Computed values

formula & symmetry & theory & theoretical E_gap [eV] & experimental value \\
\hline
cesium yttrium fluoride (Cs3YF6) & Fm-3m & HSE & 7.81 & - \\
delafossite AgRhO2 & R-3m & HSE & 2.11 & band gap 1.7 eV (powder, diffuse reflectance) \\